When MgMnCo2 [P4/mmm] (-2.25% biaxial strain in the (001) plane, other dimensions held) is calculated with HSE03 (remark: doubtful: it relaxed to a cell whose proportions differ from the given one's by over 8%), the theoretical energy band gap is 0.0 eV.

When InAsS4 [I-4] is calculated with PET-OMat-S (machine-learned potential), the lowest q = 0 optical phonon frequency ν_opt (minus sign if imaginary) is 56.33 cm-1.

When Hg3BeS4 [I-42m] is calculated with WC, the me* is 0.06 m0.

We ran SevenNet-0 (machine-learned potential) on TiNiGe [P-6m2] and found that its formation energy is -0.6 eV atom⁻¹.

We ran WC on Sc2Au3Cu [P4mm] and found that its theoretical energy band gap is 0.0 eV.

We ran rev-vdW-DF2 on Mg2Pb3S5 [R-3m] and found that its me* is 0.31 m0.

When SeP2O6F2 [P-3] is calculated with rVV10, the bulk elastic modulus is 29 GPa.

When CsClF6 [R-3] is calculated with PBEsol+D3(BJ), the formation energy is -1.4 eV atom⁻¹.

We ran PBEsol on ordered Ta0.5Nb0.5Cr2 [F-43m] and found that its volume is 13 Å³/atom.

When TiPt2Se4Te2 [P-3m1] (+2% uniaxial strain along [11-20], other dimensions held) is calculated with r2SCAN+D3(BJ), the ⟨dNN⟩ is 2.585 Å, the shortest Pt–neighbor distance in the first coordination shell is 2.549 Å and the first-shell Pt bond distance (max.) is 2.635 Å.

We ran PBEsol on Sr6S5Te [C2/m] (on the lattice of Ba6S5Te) (remark: without LO-TO splitting) and found that its highest phonon wavenumber at q = 0 (without LO–TO splitting) is 192 cm-1.

When CaNiLiGa [R3m] is calculated with PBEsol, the volume is 18 Å³/atom.

We ran PBEsol on Sc2Te [P4/nmm] and found that its volume is 24 Å³/atom.

We ran r2SCAN on NbRu3Si2 [P4/mmm] and found that its volumetric mass density is 9.313 g/cm³, its ⟨dNN⟩ is 2.537 Å, its a is 2.915 Å, its lattice parameter c is 9.491 Å and its average distance from the Nb site to its 14 nearest neighbors is 2.891 Å.

When RuPtP [F-43m] is calculated with BLYP, the DOS near EF (about ±0.2 eV) is 0.411 states/eV per atom, the Fermi-surface average of vF is 7.317 10⁵ m/s, the arithmetic mean of the Voigt and Reuss shear moduli is 58.73 GPa, the Hill Young's modulus EH is 159.3 GPa, the second-order elastic constant C11 is 368.3 GPa and the second-order elastic constant C12 is 92.70 GPa.

When CsH2I [Pmmn] (+0.8% equibiaxial strain in (001)) is calculated with r2SCAN, the volume is 32 Å³/atom.

When GaWTaTi [F-43m] is calculated with PBEsol, the formation energy is -0.2 eV atom⁻¹.

We ran HSE03 on rock-salt HgSe [Fm-3m] and found that its volume is 24 Å³/atom. As measured, HgSe (F-43m) has a volume of 28.07 Å³/atom (diffraction).

When BaCsBr3 [Pnma] is calculated with PET-OMat-S (machine-learned potential), the bulk elastic modulus is 14 GPa.

We ran PET-MAD-S 1.6 (machine-learned potential) on PbCdSSe [R3m] and found that its volume is 25 Å³/atom.

When AlAuO2 [Pna21] is calculated with HSE06, the theoretical min. direct gap is 2.133 eV.

We ran PBEsol on Li2RbAsBr6 [R-3] and found that its me* is 0.76 m0.

When GaAl4BN6 [Cm] is calculated with HSE06, the theoretical min. direct gap is 5.053 eV.

When Be4HgSe2Te3 [R3m] is calculated with r2SCAN (remark: doubtful), the me* is 0.49 m0.